First-principles data

## rock salt LiCl [No. 225]
PET-OMat-S (machine-learned potential) results
enthalpy of formation: -1.96 eV per atom
experiment: formation enthalpy = -408 kJ/mol (cubic)

## orthorhombic WMoS4 [No. 59], free-standing 2D crystal, 2 layers
PET-OMat-S+D3(BJ) (machine-learned potential) results
cleaving energy: 0.53 J/m^2

## (11-20)-oriented trigonal MnNiSeTe surface [No. 156], 3.9 Å film
DFT-PBE results
remark: doubtful
specific surface energy: 0.11 J/m^2

## rhombohedral MgSiTe3 [No. 160], free-standing 2D crystal, 3 layers
DFT (LDA) results
remark: doubtful
electron work function: 5.09 eV

## (11-20)-oriented hexagonal FeSe surface, 5.7 Å film
DFT (LDA) results
electron work function: 4.96 eV
experiment: FeSe (P4/nmm): work function = 5.05 eV (on the (001) face, by laser photoemission, on a cleaved crystal)

## monoclinic Mo4S7Te [No. 6], Re on the Mo site (site 3 of 4), 12.5% Re
PBE+D3(BJ) results
computed maximum gap around the Fermi energy: 0.478 eV
computed HOMO-LUMO energy gap ΔEHL: 0.000 eV

## monoclinic GeSi5N8 [No. 6]
AM05 results
computed maximum gap around the Fermi energy: 3.914 eV
computed HOMO-LUMO energy gap ΔEHL: 3.914 eV

## Ta2NbIr [Fm-3m], neutral Ir-on-Nb antisite, 32-atom cell, from the pure elements
rev-vdW-DF2 results
remark: doubtful: it includes the strain energy of another functional's geometry
defect formation energy: 0.36 eV

## monoclinic HfTi2NiSi4 [No. 6]
DFT-PBEsol results
near-Fermi-level density of states (DOS, window half-width ≈ 0.4 eV): 0.558 states/eV per atom

## gamma-In2Se3, Zn on the In site (5-fold site), 1 in 12
DFT-PBEsol results
length of lattice vector a: 7.117 Å
c-axis lattice parameter: 18.88 Å
relative variation of the volume per atom: -3.621 %

## LiScO2 [P41212]
MACE-MPA-0 (machine-learned potential) results
enthalpy of formation: -2.97 eV per atom

## ilmenite-type MgGeO3 [No. 148], Ag on the Mg site, 1 in 8
DFT-PBE results
length of lattice vector a: 5.036 Å
c-axis lattice parameter: 14.09 Å
mean dopant–neighbour distance over the 6 closest atoms: 2.267 Å
relative variation of the volume per atom: 2.200 %

## monoclinic In3GaP4 [No. 8], neutral Ga-on-In antisite defect (site 2 of 3), 32-atom cell
DFT-PBE results
average outward displacement of the defect's nearest neighbors: -0.121 Å
displacement d_max of the most displaced host atom: 0.140 Å

## AgIn2, (101) film, about 9 Å thick
PBE+D3(BJ) results
remark: doubtful
near-Fermi-level density of states (DOS, window half-width ≈ 0.2 eV): 0.390 states/eV per atom

## orthorhombic W2GeSi3 [No. 38]
PET-MAD-S 1.6 (machine-learned potential) results
remark: without LO-TO splitting
maximum zone-center phonon frequency (no LO-TO splitting): 416 cm-1

## MoW2SeS5, free-standing 2D crystal
Stillinger-Weber (force field) results
remark: doubtful: the cell and its end members may not have kept one structure
mixing enthalpy ΔH_mix with respect to Mo3SeS5 and W3SeS5 in the same 2D structure: 0.078 meV per atom

## MgCd2O3 [P3m1], (11-20) surface, 8.7 Å film
DFT-r2SCAN results
computed Eg: 1.27 eV

## (11-20)-oriented rhombohedral AuAg surface [No. 166], 8.6 Å film
vdW-DF results
specific surface energy: 0.96 J/m^2

## rhombohedral MgZn4S4Se [No. 160], neutral S vacancy (site 1 of 4), 30-atom cell
DFT-PBEsol results
computed maximum gap around the Fermi energy: 1.454 eV
computed HOMO-LUMO energy gap ΔEHL: 1.454 eV

## monoclinic HfVS4 [No. 12], free-standing 2D crystal, 1 layer
DFT-PBEsol results
near-Fermi-level density of states (DOS, window half-width ≈ 0.2 eV): 0.489 states/eV per atom
spin polarization near the Fermi level: 85.42 %
largest local spin magnetic moment μ_spin: 1.005 Bohr magnetons

## AlInGa2Cu2O8 [Pm]
DFT-PBE results
mean atomic volume: 11.2 Å3/atom

## NbSnS4, free-standing 2D crystal
WC results
near-Fermi-level density of states (DOS, window half-width ≈ 0.4 eV): 0.342 states/eV per atom

## (11-20)-oriented wurtzite SiGe surface, 7.9 Å film, hydrogen-capped
rev-vdW-DF2 results
electron affinity: 3.17 eV

## Y2TeO6 [R-3], neutral H interstitial, 36-atom cell, from the pure elements
SevenNet-l3i5 (machine-learned potential) results
defect formation energy: -0.12 eV

## tetragonal MnFeCoNi5 [No. 123], neutral Co-on-Ni antisite defect (next to 4 Mn and 8 Ni), 32-atom cell
DFT-PBEsol results
near-Fermi-level density of states (DOS, window half-width ≈ 0.4 eV): 0.956 states/eV per atom
spin polarization near the Fermi level: -14.05 %
total magnetic moment per cell: 41.65 Bohr magnetons
largest local spin magnetic moment μ_spin: 2.973 Bohr magnetons

## monoclinic Ga2Al2N3As [No. 8]
r2SCAN+SOC results
remark: doubtful: it includes the strain energy of another functional's geometry
enthalpy of formation: -0.62 eV per atom

## monoclinic WReS3Te [No. 11], Cl on the S site (site 3 of 3), 1 in 12
rVV10 results
near-Fermi-level density of states (DOS, window half-width ≈ 0.4 eV): 0.407 states/eV per atom

## Ga3TeSe2, free-standing 2D crystal
HSE06@PBE results
computed Eg: 2.43 eV

## (11-20)-oriented trigonal CdZnSeTe surface [No. 156], 8.5 Å film
HSEsol results
electron affinity: 3.64 eV

## low cristobalite (SiO2), (001) surface, 5.2 Å film
DFT (LDA) results
mean nearest-neighbor separation: 1.566 Å
separation of the film's two opposite outermost atomic planes: 3.547 Å
shortest interatomic distance d_min: 1.523 Å

## Cr4O4BrCl3, free-standing 2D crystal
DFT-PBEsol results
mean nearest-neighbor separation: 2.090 Å
vertical distance between the top and bottom atoms: 5.208 Å
length of lattice vector a: 6.363 Å
b-axis length: 7.665 Å
average distance between Br and its 2 nearest neighbours: 2.450 Å
average distance between Cl and its 2 nearest neighbours: 2.306 Å

## tetragonal SnSi2 [No. 139]
DFT-PBE results
near-Fermi-level density of states (DOS, window half-width ≈ 0.2 eV): 0.477 states/eV per atom